Computed values

| Compound | Space group | System | experimental value | Functional | Remark | Result |
|---|---|---|---|---|---|---|
| SrCaRu2O6 | Imm2 | - | - | PBEsol | - | volume per atom 12 Å³/atom |
| hexagonal La₂O₃ | P3̄m1, trigonal | (0001)-plane biaxial strain: +0.8% | - | PET-OMAD-S (machine-learned potential) | doubtful: it relaxed to a cell whose proportions differ from the given one's by over 8% | energy relative to the unstrained structure 2.313 meV/atom; half-trace of the in-plane stress tensor (compression negative) 2.734 GPa |
| GaAlTe₂ (gallium aluminum telluride) | - | 2D form, +0.8% in-plane biaxial strain | - | PBEsol | - | calculated smallest direct gap 2.140 eV |
| B20 PtAl | P2₁3, cubic | pressurized to 3 GPa | - | PBE | doubtful | average DOS within approximately ±0.2 eV of the Fermi level 0.166 states/eV per atom |
| intermetallic MnFePtNi | Pmmm, orthorhombic | -1.5% axial strain in the [100] direction | - | PBE | - | a 3.604 Å; cell length b 3.810 Å; cell length c 3.817 Å; density 11.55 g cm⁻³; average nearest-neighbour interatomic distance 2.622 Å; minimum first-shell coordination distance d_min of Fe 2.622 Å |
| ZrS (zirconium sulfide) | P4/nmm, tetragonal | (100)-plane biaxial strain: +2% | - | PET-MAD-S 1.6 (machine-learned potential) | - | energy relative to the unstrained structure 6.349 meV/atom; half-trace of the in-plane stress tensor (compression negative) 2.457 GPa |
| 4H-SiC | P6₃mc, hexagonal | +4.5% biaxial strain parallel to (0001), zero out-of-plane strain | - | Vashishta (force field) | - | energy relative to the unstrained structure 59.09 meV/atom; half-trace of the in-plane stress tensor (compression negative) 18.31 GPa |
| intermetallic InAlBi₂ | R3̄m, rhombohedral | +3% axial strain in the [0001] direction | - | LDA | - | calculated E_gap 0.0 eV |
| zinc blende AlP | F4̄3m, cubic | - | band gap = 2.5 eV (sphalerite, 298 K) | GW (G₀W₀@PBE) | - | calculated E_gap 2.4 eV |
| Sr₂ZrSnO₆ (strontium zirconium tin oxide) | Amm2, orthorhombic | - | - | MACE-MPA-0+D3(BJ) (machine-learned potential) | - | VRH shear modulus G 63.57 GPa; aggregate Young's modulus Y (VRH) 166.1 GPa; isotropic Poisson ratio (VRH) 0.307; polycrystalline longitudinal sound velocity 6.337 km s⁻¹; speed of sound (shear waves, polycrystal) 3.346 km s⁻¹; θD from elastic constants 461.3 K |
| Ge₅Si | P3m1, trigonal | +2.25% biaxial strain parallel to (112̄0), zero out-of-plane strain | - | MACE-MPA-0 (machine-learned potential) | - | energy relative to the unstrained structure 12.28 meV/atom; half-trace of the in-plane stress tensor (compression negative) 3.602 GPa |
| La₂Au₂GeSn | P3m1, trigonal | - | - | WC | - | calculated E_gap 0.0 eV |
| Ge₇C | P4̄3m, cubic | - | - | SevenNet-l3i5 (machine-learned potential) | - | VRH shear modulus G 19.65 GPa; aggregate Young's modulus Y (VRH) 53.29 GPa; elastic stiffness coefficient c11 81.91 GPa; elastic stiffness coefficient c12 51.74 GPa; elastic stiffness coefficient c44 23.44 GPa |
| intermetallic MnCo₃ | P4/mmm, tetragonal | - | - | PBEsol | - | volume per atom 11 Å³/atom |
| anti-Ruddlesden–Popper Ba₄As₂O | - | (100)-plane biaxial strain: +1.6% | - | PBEsol+D3 | - | conduction-band effective mass 0.20 m0 |
| BiPSTe2 | R3m | - | - | MACE-MPA-0+D3(BJ) (machine-learned potential) | - | heat of formation 0.0 eV atom⁻¹ |
| AuAlF₄ (gold aluminum fluoride) | Cmmm, orthorhombic | - | - | r²SCAN | doubtful: it includes the strain energy of another functional's geometry | heat of formation -2.6 eV atom⁻¹ |
| Pb₂TaSnO₆ (lead tantalum tin oxide) | P4/mmm, tetragonal | - | - | MACE-MPA-0 (machine-learned potential) | - | incompressibility 81 GPa |
| Pb2ZrGeO6 | Amm2 | -3.6% biaxial strain in the (100) plane | - | HSE06 | - | calculated E_gap 3.3 eV |
| intermetallic AgRu | Pmmn, orthorhombic | - | - | PBE | - | average DOS within approximately ±0.4 eV of the Fermi level 0.987 states/eV per atom |
| GeBiSbTe₄ | - | 2D form | - | PBE | doubtful | VBM depth below vacuum 5.2 eV |
| Ge3Si2C3 | P3m1 | - | - | PBEsol | - | average DOS within approximately ±0.2 eV of the Fermi level 0.145 states/eV per atom |
| B2 ScAg | Pm3̄m, cubic | - | volume = 19.86 Å³/atom (diffraction) | LDA | - | volume per atom 18 Å³/atom |
| YIn3N4 | Cmmm | +1.5% biaxial strain in the (100) plane, other dimensions held | - | PBE | - | calculated E_gap 0.0 eV |
| Sc₆InN₇ (scandium indium nitride) | R3̄m, rhombohedral | +3% biaxial strain parallel to (0001), zero out-of-plane strain | - | PBEsol | doubtful | energy relative to the unstrained structure 30.90 meV/atom |
| ZrW₂MoN₄ (zirconium tungsten molybdenum nitride) | P2/m, monoclinic | (001)-plane biaxial strain: -3% | - | PBEsol | - | a 4.830 Å; cell length b 2.797 Å; cell length c 5.864 Å; density 12.81 g cm⁻³; average nearest-neighbour interatomic distance 2.152 Å; minimum first-shell coordination distance d_min of Zr 2.215 Å |
| AgCuAsS3 | Cc | - | - | MACE-MPA-0 (machine-learned potential) | without LO-TO splitting | highest phonon wavenumber at q = 0 (without LO–TO splitting) 326 cm^-1 |
| CuAu-ordered Ga₂AsSb | - | +3% biaxial strain parallel to (001), zero out-of-plane strain | unstrained GaAs0.5Sb0.5 (alloy, F-43m): band gap = 0.81 eV | PBE+D3(BJ) | - | calculated E_gap 0.0 eV |
| CdHgTe2 | P-4m2 | +2% uniaxial strain along [100] | - | PBEsol | - | min. optical phonon freq. at Γ (imag. as negative) 23.98 cm^-1 |
| SrMgCr₄O₈ (strontium magnesium chromium oxide) | Imm2, orthorhombic | - | - | r²SCAN | - | maximum atom-resolved spin moment 2.900 μ_B |
| PbTi₂HfO₆ (lead titanium hafnium oxide) | P4/mmm, tetragonal | - | - | MACE-MPA-0 (machine-learned potential) | - | heat of formation -2.4 eV atom⁻¹ |
| NiNbO₄ (nickel niobium oxide) | P2/c, monoclinic | - | - | CHGNet 0.3.0 (machine-learned potential) | - | min. optical phonon freq. at Γ (imag. as negative) 118.0 cm^-1 |